Calculated properties

When NaSb (space group P4/mmm, no. 123) is calculated with PET-MAD-S 1.6 (machine-learned potential) (remark: without LO-TO splitting), the highest zone-center phonon frequency is 184 cm-1.
When rock-salt caesium fluoride is calculated with DFT-r2SCAN, the volume is 27 Å³/atom. When CsF (Fm-3m) is measured, the volume is 27.11 Å³/atom (diffraction).
When ordered In0.5Ga0.5P (space group P3m1, no. 156) is calculated with PET-MAD-S 1.6 (machine-learned potential), the formation energy is -0.4 eV/atom.
When Bi (elemental bismuth) (space group I41/amd, no. 141) is calculated with r2SCAN+D3(BJ), the density of states within about 0.2 eV of the Fermi level is 0.506 states/eV per atom and the mean Fermi velocity is 15.42 10⁵ m/s.
We ran DFT-PBEsol on Cs2LiInI6 (space group P4/mmm) and found that its formation energy is -1.2 eV/atom.
We ran MACE-MPA-0 (machine-learned potential) on a 2D form of AlCuI4 (biaxially strained in plane by +0.5%) and found that its energy relative to the unstrained cell is 0.292 meV/atom and its mean in-plane stress, positive in tension is 0.195 N/m.
When InS (space group I4/mcm) (+1.5% uniaxial strain along [110]) is calculated with DFT-PBEsol, the calculated band gap is 0.0 eV. Measurements on unstrained InS (orthorhombic, Pnnm) find a band gap of 2.11 eV (single crystal, 10 K, optical absorption).
When α2-trititanium aluminide (-0.5% [0001] uniaxial strain) is calculated with r2SCAN+rVV10, the volume is 16 Å³/atom. When unstrained Ti3Al (P63/mmc) is measured, the volume is 16.72 Å³/atom (300 K, diffraction).
When a 2D form of ordered Sn0.5Si0.5SSe (biaxially strained in plane by +1.2%) is calculated with HSE06@PBE (remark: doubtful), the electron affinity is 5.4 eV.
We ran DFT-PBEsol on SnSi5C6 (space group C2, no. 5) (biaxially strained by +0.8% in the (100) plane) and found that its mean electron effective mass is 0.29 m_e.
We ran DFT-PBEsol on a 2D form of ordered WSe1.5Te0.5 (uniaxial strain of -3% in the sheet plane, transverse to the shortest primitive vector) (remark: doubtful) and found that its electron affinity is 3.7 eV.
We ran MACE-MPA-0 (machine-learned potential) on GeC (germanium carbide) (space group P3m1, no. 156) and found that its lowest optical phonon at the zone centre (negative if imaginary) is 92.69 cm⁻¹.
When ordered Sn0.25Si0.75 (space group P3m1, no. 156) is calculated with DFT-PBE, the lowest optical phonon at the zone centre (negative if imaginary) is 69.53 cm⁻¹.
We ran DFT-PBE on TaSi2 (tantalum disilicide) (space group Fddd, no. 70) (remark: without LO-TO splitting) and found that its highest zone-center phonon frequency is 417 cm-1.
We ran DFT-PBE on MnHfIn2Si2 (space group P-3m1, no. 164) and found that its density is 7.753 g/cm³, its mean distance to the nearest neighbour is 2.786 Å, its lattice constant a is 4.749 Å, its lattice constant c is 5.693 Å and its mean distance from the Mn site to its 14 nearest neighbours is 3.040 Å.
When AgLi2HF2 (space group P-3m1, no. 164) (biaxially strained by +1.5% in the (0001) plane) is calculated with DFT-PBEsol, the strain normal to the (0001) plane is -0.790 %.